Computed values

Task: estimate the r2SCAN result for the (100) surface of Ta2AsP in Imm2 (8.4 Å film).
Answer: E_vac − EF 4.8 eV

Task: estimate the LDA result for the (100) surface of NiZnAs2Te2 in Pmn21 (8.7 Å film).
Answer: E_vac − EF 4.6 eV

Task: estimate the PBE result for a (010) film of AlBN₂ (film thickness ~10 Å, plane indexed on the ordered lattice, In replacing the outermost Al atoms).
Answer: E_vac − EF 4.1 eV

Task: estimate the PBE result for the (010) surface of TaNbP2 in Imm2 (6.7 Å film).
Answer: E_vac − EF 4.8 eV

Q: What does PW91 give for a (101̄1)-oriented GeSb₂Te₄ surface in R3̄m (film 11.0 angstroms in thickness)?
A: The E_vac − EF is 4.3 eV.

Task: estimate the LDA result for a sheet of SnNb₂S₆ in C2/m (2L).
Answer: E_vac − EF 5.9 eV

Task: estimate the PBE result for a (112̄0)-oriented Pt₂NiCuAl₅ surface in P3m1 (film 6.1 angstroms in thickness).
Answer: E_vac − EF 4.4 eV

When Co (fcc, Fm-3m) is measured, the work function is 5 eV.
Task: estimate the LDA result for a (311)-oriented beta-Co surface (film 10.4 angstroms in thickness).
Answer: E_vac − EF 4.8 eV

Task: estimate the revPBE+D3(BJ) result for a (112̄0)-oriented AgSbTe₂ surface in R3̄m (film 6.5 angstroms in thickness).
Answer: E_vac − EF 4.5 eV

Q: What does r2SCAN give for a sheet of 1T-TiSe₂ (number of layers: 1)?
A: The E_vac − EF is 5.4 eV.

Task: estimate the PBE result for a sheet of HfSeTe in P3m1 (3L) (remark: doubtful).
Answer: E_vac − EF 4.9 eV

Task: estimate the WC result for the (110) surface of HfPtBi in I4mm (9.7 Å film).
Answer: E_vac − EF 4.1 eV

Q: What does r2SCAN give for a (100)-oriented FeMoSi₂ surface in P2₁ (film 9.3 angstroms in thickness) (remark: doubtful)?
A: The E_vac − EF is 3.9 eV.

Task: estimate the PBEsol result for a (100)-oriented TaNbN surface in P4/nmm (film 4.7 angstroms in thickness).
Answer: E_vac − EF 3.9 eV

Experiment gives TaSi2 (P6222) a work function of 4.71 eV (298 K).
Q: What does PBEsol give for a (0001)-oriented hexagonal TaSi₂ surface (film 8.8 angstroms in thickness)?
A: The E_vac − EF is 4.3 eV.

Task: estimate the r2SCAN result for the (010) surface of α-Bi2Pd in C2/m (4.3 Å film).
Answer: E_vac − EF 4.0 eV

Task: estimate the PBE result for a (11-20) film of In₂PSb (ca. 8 Å thick, in the ordered crystal's own setting).
Answer: E_vac − EF 4.1 eV

Task: estimate the r2SCAN result for a (111)-oriented Li₃As surface in Pm3̄m (film 11.4 angstroms in thickness).
Answer: E_vac − EF 3.8 eV

Q: What does PBE give for a (100)-oriented ZrSiS surface in P4/nmm (film 12.4 angstroms in thickness)?
A: The E_vac − EF is 4.5 eV.

In experiments on ZrN (Fm-3m), the work function is 3.9 eV.
Q: What does r2SCAN give for a (101̄0)-oriented ZrN surface in P6₃/mmc (film 5.5 angstroms in thickness)?
A: The E_vac − EF is 3.6 eV.

Experimentally, the (001) surface of Fe (Im-3m) has a work function of 4.4 eV ((001) face, approximate value).
Task: estimate the r2SCAN+rVV10 result for a (001)-oriented bcc Fe surface in Im3̄m (film 15.6 angstroms in thickness).
Answer: E_vac − EF 3.9 eV

Task: estimate the optB86b-vdW result for a (110)-oriented CsCl-type RhAl surface (film 8.5 angstroms in thickness).
Answer: E_vac − EF 5.0 eV

Q: What does PBE give for the (001) surface of B20 MnSi in P213 (4.5 Å film)?
A: The E_vac − EF is 4.4 eV.

Task: estimate the r2SCAN+D3(BJ) result for the (110) surface of CsCl-type LiAg in Pm-3m (6.7 Å film).
Answer: E_vac − EF 3.5 eV

Q: What does PBEsol give for a (111)-oriented fluorite-type PtSn₂ surface (film 11.2 angstroms in thickness)?
A: The E_vac − EF is 4.2 eV.

Task: estimate the PBEsol result for a neutral Ge-on-Sb antisite defect (GeSb) (next to 6 Te) in a sheet of GeSb₂Se₂Te₂ (28-atom supercell) (remark: doubtful).
Answer: E_vac − EF 5.7 eV

Q: What does LDA give for a (100) film of CoB (thickness ≈ 8 Å, Ni substituted for the outermost Co)?
A: The E_vac − EF is 4.9 eV.

Task: estimate the WC result for Nb substituting for Mo (NbMo) in a sheet of MoSe₂ (with 8.33% niobium) (remark: doubtful: the k-mesh, or the interpolation on it, may be too coarse).
Answer: E_vac − EF 5.4 eV

In experiments on the (111) surface of Ag (Fm-3m), the work function is 4.6 eV (fcc, (111) face, 300 K, UPS secondary electron cutoff).
Q: What does r2SCAN give for a (111)-oriented face-centered cubic Ag surface (film 4.7 angstroms in thickness)?
A: The E_vac − EF is 4.4 eV.

Task: estimate the LDA result for the (100) surface of WAl2 in Cmmm (5.5 Å film).
Answer: E_vac − EF 4.6 eV

Task: estimate the LDA result for a (001) film of NiFe (about 9 Å thick ({110} on the underlying cubic axes)).
Answer: E_vac − EF 4.6 eV

Task: estimate the r2SCAN result for a sheet of PtTe in R3̄m (2L).
Answer: E_vac − EF 4.8 eV